First-principles data

Task: estimate the TPSS result for orthorhombic Ag3In3Sn2 (Pmm2) (under an applied pressure of 4 GPa).
Answer: density of states within about 0.2 eV of the Fermi level 0.360 states/eV per atom

Task: estimate the DFT-PBEsol result for CsRbCl2 (P-3m1) (+3% biaxial strain in the (0001) plane, other dimensions held).
Answer: mean distance to the nearest neighbour 3.397 Å, shortest distance from Rb to its first shell of neighbours 3.367 Å and longest distance from Rb to its first shell of neighbours 3.367 Å

Q: What does MACE-MPA-0 (machine-learned potential) give for tetragonal Ca2FeNbO6 (P4/mmm) (remark: without LO-TO splitting)?
A: The highest zone-center phonon frequency is 704 cm-1.

Task: estimate the DFT-r2SCAN result for orthorhombic Ba3SrSn2O8 (Amm2).
Answer: mean electron effective mass 0.39 m_e

Task: estimate the DFT (LDA) result for rhombohedral Ni4GeSi3 (R3) (remark: doubtful: it includes the strain energy of another functional's geometry).
Answer: formation energy -0.39 eV/atom

Task: estimate the GW (G₀W₀@PBEsol) result for monoclinic CSi3O8 (C2/m).
Answer: calculated smallest direct gap 5.127 eV

Task: estimate the DFT-PBEsol result for Au.
Answer: elastic constant C44 37.66 GPa
As measured, it has a C44 of 42.6 GPa (single crystal, 300 K).

Task: estimate the DFT-PBEsol result for rhombohedral NiCoO2 (R-3m).
Answer: density 6.671 g/cm³, mean distance to the nearest neighbour 1.820 Å, lattice constant a 2.780 Å, lattice constant c 16.69 Å and mean distance from the Ni site to its 2 nearest neighbours 1.800 Å

Q: What does r²SCAN+D3(BJ) give for Sn7Si (Cm) (+1.5% biaxial strain in the (001) plane, other dimensions held)?
A: The density of states within about 0.2 eV of the Fermi level is 0.047 states/eV per atom.

Task: estimate the DFT-r2SCAN result for MgCdHgSe3 (P3m1).
Answer: mean electron effective mass 0.08 m_e

Q: What does rev-vdW-DF2 give for tetragonal TiWAgCu2 (I4mm)?
A: The calculated band gap is 0.00 eV.

Q: What does DFT-PBEsol give for Mg4Ir10CoNiB4 (P4/m) (-3.6% biaxial strain in the (001) plane)?
A: The volume is 12.0 Å³/atom.

Task: estimate the PET-OMAD-S (machine-learned potential) result for orthorhombic TiNb5N6 (Cmmm) (remark: without LO-TO splitting).
Answer: highest zone-center phonon frequency 613 cm-1

Task: estimate the revPBE+D3(BJ) result for monoclinic InAlO3 (Cm).
Answer: mean electron effective mass 0.27 m_e

Task: estimate the TPSS result for cubic IrInP (F-43m) (fixed IrInAs cell).
Answer: density of states within about 0.2 eV of the Fermi level 0.559 states/eV per atom and mean Fermi velocity 5.486 10⁵ m/s

Q: What does DFT-r2SCAN give for ThAl (Cmcm)?
A: The density of states within about 0.2 eV of the Fermi level is 0.941 states/eV per atom and the mean Fermi velocity is 3.662 10⁵ m/s.

Q: What does SevenNet-l3i5 (machine-learned potential) give for Zn3PbSn2P6 (P-4m2) (-3.6% biaxial strain in the (100) plane)?
A: The volume is 22.8 Å³/atom.

Task: estimate the DFT-PBEsol result for a sheet of Al6TeSe3S2.
Answer: mean distance to the nearest neighbour 2.413 Å, height between the outermost atoms 4.997 Å, lattice constant a 6.433 Å and mean distance from the Al site to its 4 nearest neighbours 2.475 Å

Q: What does DFT-PBEsol give for NbPt3 (Pm-3m)?
A: The volume is 15.4 Å³/atom.
Experimentally, NbPt3 (P21/m) has a volume of 15.35 Å³/atom (diffraction).

Task: estimate the PET-OMAD-S (machine-learned potential) result for PtB (P63/mmc).
Answer: formation energy 0.11 eV/atom

Q: What does MACE-MPA-0 (machine-learned potential) give for monoclinic Pt2Ni2SiGe3 (Pm)?
A: The volume is 15.0 Å³/atom.

Task: estimate the SevenNet-l3i5+D3(BJ) (machine-learned potential) result for half-Heusler YPtSb.
Answer: longitudinal speed of sound in a polycrystal 4.102 km/s, transverse speed of sound in a polycrystal 2.052 km/s and elastic Debye temperature 239.6 K
In experiments on it, the longitudinal speed of sound is 4.409 km/s (polycrystal, 92.4% dense, ultrasonic pulse echo), the transverse speed of sound is 2.512 km/s (polycrystal, 92.4% dense, ultrasonic pulse echo) and the Debye temperature is 283 K (polycrystal, 92.4% dense, from elastic constants, from ultrasonic pulse-echo speeds of sound).

Q: What does PBEsol+D3(BJ) give for 2H-PbI2?
A: The mean electron effective mass is 0.28 m_e.

Task: estimate the HSE06@PBE result for 1:2 ordered perovskite Ba3MgNb2O9 (under an applied pressure of 7.5 GPa).
Answer: calculated band gap 4.74 eV

Q: What does DFT-PBEsol give for trigonal Ca3SrNb2O9 (P-3m1)?
A: The formation energy is -2.90 eV/atom.

Task: estimate the SCAN result for V6CN5 (P2/m).
Answer: density of states within about 0.4 eV of the Fermi level 0.753 states/eV per atom

Q: What does DFT-PBE give for tetragonal PdNi2 (I4/mmm) (magnetic moments reversed on every other (100) plane) (remark: doubtful)?
A: The density of states within about 0.4 eV of the Fermi level is 2.044 states/eV per atom.

Q: What does DFT-HSE06 give for a two-dimensional structure of WS2 (isotropic in-plane strain of +2%)?
A: The ionization energy is 6.04 eV.

Q: What does DFT-PBE give for rhombohedral BiAlO3 (R-3c)?
A: The density is 8.501 g/cm³, the mean distance to the nearest neighbour is 2.025 Å, the lattice constant a is 5.419 Å, the lattice constant c is 13.08 Å and the mean distance from the Bi site to its 3 nearest neighbours is 2.388 Å.
Experimentally, BiAlO3 (perovskite, R3c) has a density of 8.201 g/cm³ (from unit-cell volume).

Task: estimate the PET-OMat-S (machine-learned potential) result for monoclinic NbWMo2 (P2/m) (under biaxial strain of -1% in the (001) plane).
Answer: volume 16.3 Å³/atom

Task: estimate the DFT-PBEsol result for tetragonal Mn2NiZn (P4/mmm) (+1% [100] uniaxial strain).
Answer: net magnetic moment 1.89 μB/atom

Q: What does rev-vdW-DF2 give for Ga2ScB3P6 (P3m1)?
A: The volume is 16.3 Å³/atom.